| Compound | Symmetry | Case | Theory | Remark | Result | experiment |
|---|---|---|---|---|---|---|
| Sn2SbPCl2 | - | atomically thin sheet | GGA-PBEsol | - | electron effective mass 0.12 m_e | - |
| Al2PBi | R-3m | cell parameters taken from Al2PSb | GGA-PBEsol | - | lowest optical phonon at the zone centre (negative if imaginary) 106.7 cm⁻¹ | - |
| Na4LiF5 | R-3m | +1% uniaxial strain along [0001] | GGA-PBEsol | - | calculated smallest direct gap 6.336 eV | - |
| ZnO | P63/mmc | - | r²SCAN+D3(BJ) | - | formation energy -1.34 eV/atom | ZnO (P63mc): formation enthalpy = -350.46 kJ/mol (single crystal, 298.15 K, calorimetry) |
| Pb2ZrTiO6 | Pmm2 | biaxial ε∥ = -1.2%, (010) plane | GGA-PBE | - | volume 14.1 Å³/atom | - |
| InAl2PAs2 | I-4m2 | 2 GPa | TPSS | doubtful | electron effective mass 0.15 m_e | - |
| CrSe2 | - | atomically thin sheet, in-plane uniaxial ε = +2%, ⊥ shortest lattice translation | LDA | - | magnetic moment 0.70 μB/atom | - |
| zinc blende CdTe | F-43m | - | r²SCAN | - | volume 35.3 Å³/atom | volume = 34.01 Å³/atom (diffraction) |
| HfSn3O8 | Cmmm | cell parameters taken from HfTi3O8 | GGA-PBEsol | - | mean distance to the nearest neighbour 1.979 Å; mean distance from the Sn site to its 6 nearest neighbours 1.987 Å | - |
| PtPd2NiSi4 | Pm | - | revPBE | - | density of states within about 0.2 eV of the Fermi level 0.263 states/eV per atom | - |
| Ru3Rh | Pm-3m | - | GGA-PBEsol | - | volume 13.4 Å³/atom | - |
| cubic BaSnO3 | - | - | revPBE | - | calculated band gap 0.98 eV | band gap = 3.1 eV (perovskite) |
| RuNiGeSi | P2_1 | -0.5% axial strain in the [010] direction | GGA-PBEsol | - | energy relative to the unstrained cell 0.212 meV/atom; uniaxial stress, positive in tension -1.046 GPa | - |
| zinc-blende SnC | F-43m | - | GGA-PBE | - | bulk modulus 124 GPa | - |
| CrAsS4 | - | atomically thin sheet | LDA+U | not the ground state | largest spin moment on one atom 3.091 μB | - |
| BaAl4 | I4/mmm | 4 GPa | PBE+SOC | - | density of states within about 0.2 eV of the Fermi level 0.254 states/eV per atom | - |
| Cd2Ga2O5 | P-3m1 | at 4 GPa | LDA | - | lowest optical phonon at the zone centre (negative if imaginary) 57.92 cm⁻¹ | - |
| V4CP2 | P-62m | -4.5% axial strain in the [11-20] direction | PET-OMAD-S (machine-learned potential) | - | volume 11.3 Å³/atom | - |
| Ti2Sn | P6_3/mmc | - | SevenNet-l3i5 (machine-learned potential) | - | volume 18.4 Å³/atom | volume = 17.81 Å³/atom (diffraction) |
| SbFeO3 | R3m | -0.75% uniaxial strain along [0001] | r²SCAN | - | magnetic moment 0.00 μB/atom | - |
| HgZnBiI | P3m1 | - | PBE+D3(BJ) | without LO-TO splitting | highest zone-center phonon 180 cm-1 | - |
| GaAlP2 | P3m1 | - | GLLB-SC | - | hole mass (harmonic mean over directions) 0.368 m_e | - |
| Li3VO4 | Pmn2_1 | 12 GPa | GGA-PBEsol | doubtful | electron effective mass 3.18 m_e | - |
| W3S4Se2 | - | sheet | GGA-PBE | doubtful | ionization potential 5.21 eV | - |
| InGaPAs | R3m | biaxial ε∥ = +1.5%, (0001) plane | B3LYP | - | calculated smallest direct gap 1.001 eV | - |
| Ag2GeTe3 | Cc | - | MACE-MPA-0 (machine-learned potential) | - | volume 32.4 Å³/atom | - |
| TaNbMo2S8 | Imm2 | +2% biaxial strain in the (010) plane, other dimensions held | PBE+D3(BJ) | - | mean distance to the nearest neighbour 2.445 Å; shortest distance from Ta to its first shell of neighbours 2.452 Å; longest distance from Ta to its first shell of neighbours 2.466 Å | - |
| ZrTiSiGe | Pm | - | LAK | - | density of states within about 0.2 eV of the Fermi level 0.258 states/eV per atom | - |
| ZrTi2VO8 | Cm | - | GGA-PBEsol | doubtful: the gap is so narrow that the bands may be inverted | hole mass (harmonic mean over directions) 3.912 m_e | - |
| B2NP | P3m1 | - | r²SCAN | - | density of states within about 0.4 eV of the Fermi level 0.167 states/eV per atom | - |
| CaHgPbSe3 | P-6 | - | TASK | - | hole mass (harmonic mean over directions) 0.524 m_e | - |
| Ba3ZrTi2O9 | Cmmm | +1.6% axial strain in the [100] direction | GLLB-SC | - | calculated smallest direct gap 4.079 eV | - |